* Ba2TaO4 in #139: r2SCAN (remark: without LO-TO splitting) highest zone-center phonon frequency 543 cm⁻¹
* monoclinic HfO2 in #14, under 2 GPa: PET-OMAD-S (machine-learned potential) (remark: without LO-TO splitting) highest zone-center phonon frequency 751 cm⁻¹ [observed: HfO2 (P21/c) at ambient pressure: highest zone-centre phonon 773 cm⁻¹ (Raman scattering)]
* Ga6P2As3Sb in #115, (001) in-plane biaxial strain of +3%: LDA (remark: without LO-TO splitting) highest zone-center phonon frequency 342 cm⁻¹
* Sr3OSe2 in P-3m1: r2SCAN (remark: without LO-TO splitting) highest zone-center phonon frequency 300 cm⁻¹
* Ag2SiS3 in #9, -3% axial strain along [010] at fixed cross-section: PBEsol (remark: without LO-TO splitting) highest zone-center phonon frequency 577 cm⁻¹
* Be3MgSeTe3 in #160: PBEsol (remark: without LO-TO splitting) highest zone-center phonon frequency 535 cm⁻¹
* BaPb3O4 in I4mm, on the lattice of SrPb3O4: HSE06 (remark: without LO-TO splitting) highest zone-center phonon frequency 486 cm⁻¹
* HgTl2PbCl4 in #12: PBEsol (remark: without LO-TO splitting) highest zone-center phonon frequency 196 cm⁻¹
* Ge3Si2C in P3m1, +1% biaxial strain in the (10-10) plane, other dimensions held: SevenNet-0 (machine-learned potential) (remark: without LO-TO splitting) highest zone-center phonon frequency 665 cm⁻¹
* MgSiO3 post-perovskite in Cmcm: PBEsol (remark: without LO-TO splitting) highest zone-center phonon frequency 806 cm⁻¹ [observed: MgSiO3 (R-3): highest zone-centre phonon 802 cm⁻¹ (powder, 293 K, Raman spectroscopy)]
* ZrPd2P2 in #164: PBEsol (remark: without LO-TO splitting) highest zone-center phonon frequency 332 cm⁻¹
* Hf2Ti2C in #164, lattice parameters set to Hf2Ti2O values: HSE06 (remark: without LO-TO splitting) highest zone-center phonon frequency 618 cm⁻¹
* BeCd4SSe4 in #44: PET-OMAD-S (machine-learned potential) (remark: without LO-TO splitting) highest zone-center phonon frequency 467 cm⁻¹
* RbRhTe2 in #166: PBEsol (remark: without LO-TO splitting) highest zone-center phonon frequency 198 cm⁻¹
* BaZnGe in #194, (0001) in-plane biaxial strain of +2.4%: HSE06 (remark: without LO-TO splitting) highest zone-center phonon frequency 172 cm⁻¹
* MnGa2S4 in #164: rVV10 (remark: not the ground state; without LO-TO splitting) highest zone-center phonon frequency 383 cm⁻¹
* AlMoPt6 in #123: PET-OMAD-S (machine-learned potential) (remark: without LO-TO splitting) highest zone-center phonon frequency 251 cm⁻¹
* LaAgOSe in #129, +2% axial strain along [001] at fixed cross-section: r2SCAN+D3(BJ)-ATM (remark: without LO-TO splitting) highest zone-center phonon frequency 438 cm⁻¹
* Hg2PbGeP4 in #82: PBEsol (remark: without LO-TO splitting) highest zone-center phonon frequency 345 cm⁻¹
* MoB2 in #194, lattice parameters set to CrB2 values: r2SCAN (remark: without LO-TO splitting) highest zone-center phonon frequency 1085 cm⁻¹
* stannite Cu2ZnGeS4 in #121: HSE06 (remark: without LO-TO splitting) highest zone-center phonon frequency 387 cm⁻¹
* Cs2VMnF6 in #225: SevenNet-0 (machine-learned potential) (remark: without LO-TO splitting) highest zone-center phonon frequency 360 cm⁻¹
* BaSrSn in F-43m: r2SCAN (remark: without LO-TO splitting) highest zone-center phonon frequency 101 cm⁻¹
* SrBi2O4 in #12, +2% axial strain along [001] at fixed cross-section: rVV10 (remark: without LO-TO splitting) highest zone-center phonon frequency 626 cm⁻¹